lanthanum gadolinium oxide (space group P3m1) was studied in PW91, where its largest spin moment on one atom equals 6.891 μB.
BaNiV2O7 (space group Pmmn) was studied in r2SCAN, where its largest spin moment on one atom equals 1.710 μB.
Within PBE, FeRh4Ge3 (space group Pbam) is found to have a largest spin moment on one atom of 2.450 μB.
CuNi3 (space group Pm-3m) was studied in LDA, where its largest spin moment on one atom equals 0.464 μB.
SrFe2AuGe (space group P4/nmm) was studied in PBE, where its largest spin moment on one atom equals 2.500 μB.
bismuth ferrite (space group R3c) (ferromagnetic (0001) planes stacked antiferromagnetically) was studied in r2SCAN, where its largest spin moment on one atom equals 3.950 μB. Experiment gives BiFeO3 (R3c) an ordered moment of 3.9 μB (for Fe, give or take 0.2, including the spin that spreads onto neighbouring oxygen, at 5 K, by inelastic neutron scattering, on a single crystal).
Within PBE+U, KAlVO4 (space group Cm) is found to have a largest spin moment on one atom of 0.950 μB.
Within r2SCAN, KVSe2 (space group R3m) is found to have a largest spin moment on one atom of 1.928 μB.
Mo4GaTe8 (space group F-43m) (+2% biaxial strain parallel to (001), zero out-of-plane strain) was studied in PBE, where its largest spin moment on one atom equals 0.199 μB, its energy relative to the unstrained cell equals 8.235 meV/atom and its mean in-plane stress, positive in tension equals 2.602 GPa.
CuNiF4 (space group Cmmm) was studied in r2SCAN, where its largest spin moment on one atom equals 1.791 μB.
Within PBE, YVB4 (space group Pbam) is found to have a largest spin moment on one atom of 0.000 μB.
hexagonal Gd2O3 (space group P-3m1) (-4.5% uniaxial strain along [1-100]) was studied in optB86b-vdW+U, where its largest spin moment on one atom equals 6.841 μB.
Within PBEsol, CuZrWO6 (space group P42nm) (+2% biaxial strain parallel to (110), zero out-of-plane strain) is found to have a largest spin moment on one atom of 0.625 μB and a mean in-plane stress, positive in tension of 7.907 GPa.
Ca2YCr3O8 (space group P4/mmm) was studied in r2SCAN, where its largest spin moment on one atom equals 2.700 μB.
Within PBEsol, Dy2Hf2O7 pyrochlore (+0.5% [110] uniaxial strain) is found to have a largest spin moment on one atom of 4.819 μB and a uniaxial stress, positive in tension of 1.291 GPa.
Within PBE+U, CrTaO3F2 (space group Cmcm) is found to have a largest spin moment on one atom of 2.900 μB.
Within r2SCAN, MoSiO4 (space group Cmmm) (at the lattice parameters of MoGeO4) is found to have a largest spin moment on one atom of 1.392 μB.
MnNbBr6 (space group P-31m) was studied in LDA, where its largest spin moment on one atom equals 3.941 μB.
Within r2SCAN, CsNiF4 (space group P4/n) is found to have a largest spin moment on one atom of 1.010 μB.
HfVS4 (space group P-3m1) was studied in rev-vdW-DF2, where its largest spin moment on one atom equals 1.078 μB.
Within LAK, Sc2FeAlO6 (space group C2/m) (remark: doubtful) is found to have a largest spin moment on one atom of 3.950 μB.
Mo4InSe8 (space group F-43m) was studied in PBEsol, where its largest spin moment on one atom equals 0.171 μB.
lithium iron arsenate (space group Pnma) (at the lattice parameters of LiFePO4) was studied in LDA, where its largest spin moment on one atom equals 3.515 μB.
A sheet of CrSBr (+2.4% uniaxial strain in its plane, at right angles to a shortest lattice vector, other dimensions held) was studied in PBE+U, where its largest spin moment on one atom equals 2.987 μB.
LiNi5F12 (space group Cmmm) was studied in r2SCAN, where its largest spin moment on one atom equals 1.960 μB.
Within HSEsol, σ-nickel pyrophosphate (-1% (001) biaxial strain) (remark: not the ground state) is found to have a largest spin moment on one atom of 1.752 μB.
BiNiPbO5 (space group C2/m) was studied in PBE+U, where its largest spin moment on one atom equals 1.780 μB.
Within PBEsol, α-HFeO2 (ferromagnetic order) is found to have a largest spin moment on one atom of 3.443 μB. Measurements on HFeO2 (α (goethite), Pnma) find an ordered moment of 4 μB (for Fe).
FeScO3 (space group R32) was studied in PBEsol (remark: not the ground state), where its largest spin moment on one atom equals 3.754 μB. Experimentally, FeScO3 (R3c) has an ordered moment of 3.71 μB (for Fe, roughly, at 5 K).
HfTi2VO8 (space group P2) (+1.6% (010) biaxial strain) was studied in PBE+U, where its largest spin moment on one atom equals 1.005 μB.
Within LDA, HfNb2TiO8 (space group Cmm2) (+1.5% biaxial strain in the (010) plane) is found to have a largest spin moment on one atom of 0.000 μB.
Within PBE+U, FeCrVO6 (space group P42nm) is found to have a largest spin moment on one atom of 4.270 μB.